AM05 run on Pt2Ni6Ge3Si5 (space group Pm), neutral Ni vacancy (site 5 of 6), 32-atom cell finished: density of states within about 0.4 eV of the Fermi energy = 0.320 states/eV per atom
hybrid DFT (HSE06) run on strontium aluminum oxide SrAl4O7 (space group #15), Hf(Sr), substituted fraction x = 1/4 finished: substitution energy E_sub = 5.48 eV
DFT (PBEsol) run on strontium palladium arsenide Sr2Pd4As3 (space group #119), (100)-oriented surface, 6.4 Å thin film finished: E_vac − EF = 3.87 eV
DFT (r2SCAN) run on alpha-Co2Si, Li(Si), substituted fraction x = 1/8 finished: unit cell dimension a = 4.857 Å, lattice parameter b = 3.709 Å, lattice constant c = 7.017 Å, doped-site bond distance d_avg, averaged over the 10 nearest neighbours = 2.421 Å, atomic volume change ΔΩ/Ω0 = 0.868 %
r2SCAN+D3(BJ) run on Ga4AlAs2Sb3 (space group Cm), neutral Ga vacancy (next to 1 As and 3 Sb), 30-atom cell, from the pure elements (remark: doubtful: it includes the strain energy of another functional's geometry) finished: E_f = 2.81 eV
BEEF-vdW run on Mg-Zr compound MgZr2 (space group #12), Na(Zr), substituted fraction x = 1/24 finished: density of states within about 0.4 eV of the Fermi energy = 0.897 states/eV per atom
DFT (PBEsol) run on H4FeO2Br2 (space group #12), Va(O)⁰, 36 atoms per supercell finished: total magnetization of the cell = 16 μB, largest single-site spin moment (m_max) = 3.398 μB
hybrid DFT (HSE06) run on GaAl5As3Sb3 (space group #6), Va(Sb)⁰ (site 3 of 3), supercell size: 24 atoms, reference: pure elements (remark: doubtful: it includes the strain energy of another functional's geometry) finished: E_f = 3.74 eV
hybrid DFT (HSE06) run on CaMgLaPt2 (space group F222) (remark: doubtful: it includes the strain energy of another functional's geometry) finished: energy relative to the composition-weighted average of Mg2LaPt2 and Ca2LaPt2 in their I4/mmm forms = 8.190 meV atom⁻¹
rev-vdW-DF2 run on ordered Sn0.5Ge0.5SSe (space group #11), two-dimensional structure, 2-layer-thick film finished: electron affinity = 5.53 eV
hybrid DFT (HSE06) run on Li-Ti-Rh-Pb compound LiTiRhPb (space group #216) finished: atomic volume = 15.8 Å^3/atom
hybrid DFT (HSE06) run on diamond (C), Cl(C), substituted fraction x = 1/54 (remark: doubtful) finished: total magnetization of the cell = 0.500 μB, largest single-site spin moment (m_max) = 0.061 μB
optB88-vdW run on KHO(010) surface (space group #14), 3.9 Å thin film finished: VBM depth below vacuum = 4.17 eV
DFT (PBEsol) run on CsSrCaO6I (space group #146) (remark: doubtful: two programs disagree under PBEsol) finished: harmonic average of the effective mass of holes over crystal directions = 3.452 mₑ
DFT (PBEsol) run on palladium selenide Pd3Se2 (space group #155), (0001)-oriented surface, 13.0 Å thin film finished: density of states within about 0.2 eV of the Fermi energy = 0.670 states/eV per atom
hybrid DFT (HSE06) run on Sc4C2SbTe (space group #187), Te(Sc)⁰ (site 1 of 2), 32 atoms per supercell finished: density of states within about 0.4 eV of the Fermi energy = 0.287 states/eV per atom
r2SCAN+D3(BJ) run on Au-Ag-In compound Au3Ag2In (space group #59), Au(Ag)⁰, supercell size: 24 atoms, reference: pure elements (remark: doubtful: it includes the strain energy of another functional's geometry) finished: E_f = -0.07 eV
HSE06+D3 run on orthorhombic SiS2 finished: unit cell dimension a = 5.559 Å, lattice parameter b = 10.20 Å, lattice constant c = 5.534 Å [lab value: a = 5.564 Å (structure determination, on the paper's own axes)]
MS-PBEl run on Fe-Ir-Pt compound FeIr2Pt (space group #119) finished: total magnetic moment per atom = 0.86 μ_B/atom
DFT (r2SCAN) run on LaOBr, (101) surface slab, around 14 angstroms thick, outermost lanthanum swapped out for bismuth finished: computed minimum direct band gap = 2.797 eV
PET-OMAD-S (machine-learned potential) run on Y6P5As (space group #12) finished: bulk modulus K = 82 GPa
HISS run on Ru-Rh compound Ru11Rh3 (space group #156) finished: density of states within about 0.4 eV of the Fermi energy = 0.660 states/eV per atom
DFT (PBEsol) run on Ta2WMoP4 (space group P-6m2) finished: bulk modulus K = 230 GPa
DFT (PBEsol) run on Ta-Nb-W compound TaNb2W8 (space group #12), (001)-oriented surface, 13.7 Å thin film finished: surface energy = 3.77 J m⁻²